First-principles data

Pd1 Pt1 Si2 in Cc, #9 by MACE-MPA-0 (machine-learned potential) -> volume 15.0 Å^3/atom
Bi1 Cs3 in P6_3/mmc, #194 by PBEsol -> volume 51.7 Å^3/atom
As1 Cd2 I1 in R-3m, #166, (10-10)-plane biaxial strain: -1% by PBEsol -> density of states within about 0.2 eV of the Fermi energy 0.234 states/eV per atom, mean magnitude of the group velocity on the Fermi surface 6.298 10⁵ m/s, strain energy Es 1.404 meV/atom, average in-plane stress (σxx + σyy)/2 (tensile > 0) -0.746 GPa
Hf1 Li1 Zr2 in Pmm2, #25, uniaxial strain ε = -1.5% along [001] by PW91 -> density of states within about 0.2 eV of the Fermi energy 1.250 states/eV per atom, mean magnitude of the group velocity on the Fermi surface 2.400 10⁵ m/s
In2CH2 in I-4m2, #119, at the lattice parameters of Y2CH2 by PBEsol (remark: without LO-TO splitting) -> highest optical phonon frequency at Γ 812 cm^-1
Ag1 Cu5 Sb2 in Amm2, #38, (001) biaxial strain, ε∥ = +2%, ε⊥ = 0 by PET-OMat-S (machine-learned potential) -> strain energy Es 7.663 meV/atom, average in-plane stress (σxx + σyy)/2 (tensile > 0) 3.704 GPa
Al2 O5 Zr1 in Cmcm, #63, (001)-plane biaxial strain: +2% by PBEsol -> volume 11.3 Å^3/atom
MgCd2ZnSe4 in Amm2, -3.6% uniaxial strain along [100] by PBEsol (remark: doubtful) -> low-frequency dielectric constant 10.0
In1 Ni1 Sb1 Zn1 in P3m1, #156 by SevenNet-0 (machine-learned potential) -> formation energy -0.18 eV/atom
HgGaSeTe in P-6m2, on the lattice of InGaSeTe by PBE+D3(BJ) -> average nearest-neighbor distance 2.660 Å, mean distance between the mercury site and the 4 closest atoms 2.843 Å
LiI in Fm-3m by PBE -> Voigt–Reuss–Hill shear modulus 13.33 GPa, VRH Young's modulus 32.52 GPa, polycrystalline Poisson's ratio ν (Hill average) 0.220, polycrystalline longitudinal sound velocity 3.039 km s⁻¹, polycrystalline transverse sound velocity 1.821 km s⁻¹; vs expt.: shear modulus 10.89 GPa (rock salt, single crystal, 295 K, Hill average of single-crystal constants, ultrasonic pulse), Young's modulus 27.45 GPa (NaCl structure, polycrystal, 298 K, Voigt-Reuss-Hill average of single-crystal constants, from single-crystal elastic constants), Poisson's ratio 0.261 (rock salt, single crystal, 295 K, Hill average of single-crystal constants, ultrasonic pulse), longitudinal speed of sound 2.846 km/s (isotropic speed), transverse speed of sound 1.608 km/s (isotropic speed)
TaO2F in P4/mmm, -2.4% uniaxial strain along [001] by PBE -> lowest optical phonon frequency at Γ (imaginary shown as negative) -130.1 cm^-1
Cl1 P1 Sn1 Sr1 in R3m, #160 by PBEsol -> K0 24 GPa
L10 PtPd, (001) biaxial strain, ε∥ = +1.5%, ε⊥ = 0 by PET-OMat-S (machine-learned potential) -> lowest optical phonon frequency at Γ (imaginary shown as negative) 130.9 cm^-1
C1 W1 in R3m, #160 by vdW-DF-C09 -> density of states within about 0.2 eV of the Fermi energy 0.421 states/eV per atom, mean magnitude of the group velocity on the Fermi surface 4.515 10⁵ m/s
Mg1 S1 in P6_3mc, #186 by PBE0@PBE -> theoretical direct band gap 5.090 eV
Al1 As2 Ga2 P1 in Pm, #6, (001)-plane biaxial strain: +2% by SevenNet-0 (machine-learned potential) -> volume 23.2 Å^3/atom
Cd1 Mg2 O8 Sn5 in Pm, #6 by rev-vdW-DF2 -> formation energy -1.65 eV/atom
Ge1 Si1 Zr2 in Pmmm, #47 by MACE-MPA-0 (machine-learned potential) -> Voigt–Reuss–Hill shear modulus 44.41 GPa, VRH Young's modulus 119.1 GPa
Re2 Se1 Te7 W2 in P3m1, #156 by rev-vdW-DF2 -> density of states within about 0.4 eV of the Fermi energy 0.488 states/eV per atom, electron spin polarization in an energy window around EF 17.51 %, highest spin magnetic moment among all atomic sites 0.515 μB
WSe3 in P4/ncc, -1% biaxial strain in the (001) plane by HSE06@PBE -> theoretical band gap 0.79 eV
N1 Ti1 by r2SCAN -> elastic modulus C44 176.5 GPa, polycrystalline Poisson's ratio ν (Hill average) 0.226, polycrystalline longitudinal sound velocity 10.21 km s⁻¹, polycrystalline transverse sound velocity 6.075 km s⁻¹, θD^el 944.6 K; vs expt.: C44 163 GPa (cubic), Poisson's ratio 0.25, longitudinal speed of sound 9.4 km/s (Brillouin scattering), transverse speed of sound 5.72 km/s (Brillouin scattering), Debye temperature 650 K
Ce1 P12 Ru4 in Im-3, #204, pressure: 8 GPa by LDA -> volume 14.3 Å^3/atom
K1 Nb1 O2 S1 in P4mm, #99 by PBE -> a-axis lattice constant 3.849 Å, unit-cell edge length c 6.397 Å, ρ_calc 3.436 g/cm³, average nearest-neighbor distance 2.206 Å
Bi1 O6 Pb1 Sr1 Ta1 in Amm2, #38, ordering with Amm2 symmetry, 0% of pairs unlike by SevenNet-0 (machine-learned potential) -> formation energy -2.09 eV/atom
Bi4 Sb2 Te9 in C2/m, #12, (001)-plane biaxial strain: +1.5% by PET-OMat-S+D3(BJ) (machine-learned potential) -> strain energy Es 2.334 meV/atom, average in-plane stress (σxx + σyy)/2 (tensile > 0) 0.746 GPa
SnGeO4 in Pmn21 by WC (remark: doubtful: it includes the strain energy of another functional's geometry) -> formation energy -1.70 eV/atom
As1 Ga3 N2 in Imm2, #44 by PBE -> a-axis lattice constant 3.482 Å, lattice parameter b 10.51 Å, unit-cell edge length c 4.929 Å, ρ_calc 5.744 g/cm³, average nearest-neighbor distance 2.061 Å, shortest As nearest-neighbour distance 2.380 Å
RuCoNiSi6 in P3m1, +1% biaxial strain in the (0001) plane by PBEsol -> density of states within about 0.2 eV of the Fermi energy 0.359 states/eV per atom, strain energy Es 2.574 meV/atom, average in-plane stress (σxx + σyy)/2 (tensile > 0) 3.050 GPa
Ag1 Cu2 Sn1 in R3m, #160, pressure: 2 GPa by r2SCAN -> density of states within about 0.2 eV of the Fermi energy 0.208 states/eV per atom
Co1 Ge1 in R-3m, #166, (11-20)-plane biaxial strain: +0.5% by PBE -> net spin moment 0.15 μ_B/atom
As1 Fe1 S1 Y1 in P4/nmm, #129, ISPIN = 1 by SCAN -> density of states within about 0.4 eV of the Fermi energy 0.495 states/eV per atom